Simulation summary

trigonal F₉Lu₂Rb₂Tl (P3̄m1) by HSE06 => mean atomic volume 20 Å³ per atom
trigonal BFO (P3m1) by r2SCAN+rVV10 => mean atomic volume 8 Å³ per atom
trigonal AlCu₂Li₂Sc (P3m1), nonmagnetic calculation by PBE => mean atomic volume 16 Å³ per atom
orthorhombic Ca₂N₃Re (Cmc2₁) by PBE => mean atomic volume 16 Å³ per atom
Tl2SrTe4 (Cccm) by r2SCAN => mean atomic volume 37 Å³ per atom
NaHF2 (I4/mcm) by HSE06 => mean atomic volume 10 Å³ per atom; vs experiment: NaHF2 (R-3m): volume 11.98 Å³/atom (diffraction)
hexagonal CsNbSe₃ (P6₃mc) by HSEsol => mean atomic volume 30 Å³ per atom
EuMgPBr (P63mc) by r2SCAN+rVV10 => mean atomic volume 27 Å³ per atom
Tl2Ba2CaPd2O8 (I4/mmm) by r2SCAN => mean atomic volume 16 Å³ per atom
dolomite (C₂CaMgO₆) by r2SCAN => mean atomic volume 11 Å³ per atom; vs experiment: volume 10.67 Å³/atom (297 K, diffraction)
Na2CaSe2 (P-3m1) by r2SCAN+rVV10 => mean atomic volume 25 Å³ per atom
tetragonal Br₂Tl (I4₁/a) by r2SCAN+rVV10 => mean atomic volume 35 Å³ per atom; vs experiment: Br2Tl (Pnna): volume 36.14 Å³/atom (diffraction)
rhombohedral F₆NiV (R3̄) by r2SCAN+rVV10 => mean atomic volume 11 Å³ per atom
YZr2Si2 (I4/mmm) by r2SCAN => mean atomic volume 21 Å³ per atom
trigonal AlFeIrO₆ (P312) by r2SCAN+U => mean atomic volume 10 Å³ per atom
Mg(NH2)Br (C2221) by r2SCAN+rVV10 => mean atomic volume 18 Å³ per atom
NiTe2 (Pa-3) by r2SCAN => mean atomic volume 23 Å³ per atom; vs experiment: NiTe2 (P-3m1): volume 22.94 Å³/atom (diffraction)
orthorhombic Be₄N₃O₂P (Cmc2₁) by r2SCAN => mean atomic volume 7 Å³ per atom
LaPt2AlSi (I4mm) by PBE => mean atomic volume 19 Å³ per atom
HgF2 (Fm-3m) by r2SCAN => mean atomic volume 14 Å³ per atom; vs experiment: volume 14.17 Å³/atom (diffraction)
orthorhombic Ba₆Mo₃O₁₁ (Immm) by r2SCAN+U => mean atomic volume 17 Å³ per atom
tetragonal BaPbTe₄Tl₂ (I4̄2m) by r2SCAN+rVV10 => mean atomic volume 35 Å³ per atom
thortveitite-type Cd₂O₇V₂ by r2SCAN+rVV10 => mean atomic volume 14 Å³ per atom; vs experiment: Cd2O7V2 (P-1): volume 12.79 Å³/atom (296 K, diffraction)
tetragonal BaPb₂Tl (P4/mmm) by r2SCAN => mean atomic volume 33 Å³ per atom
KLa2Pt3As3 (P-6m2) by r2SCAN => mean atomic volume 24 Å³ per atom
LuNiAl4 (Cmcm) by PBE => mean atomic volume 17 Å³ per atom
tetragonal BO₄V (I4̄) by PBE => mean atomic volume 15 Å³ per atom
cubic MnO₃Pb (Pm3̄m) by r2SCAN+rVV10 => mean atomic volume 11 Å³ per atom
hexagonal Mg₃Nd (P6₃/mmc) by PBE => mean atomic volume 27 Å³ per atom; vs experiment: Mg3Nd (Fm-3m): volume 25.23 Å³/atom (diffraction)
NaLu2HF6 (C2/m) by HSE06 => mean atomic volume 13 Å³ per atom
Tb2Se2S (Immm) by r2SCAN+rVV10 => mean atomic volume 28 Å³ per atom
SrMn2O4 (P21/m) by r2SCAN+U+rVV10 => mean atomic volume 13 Å³ per atom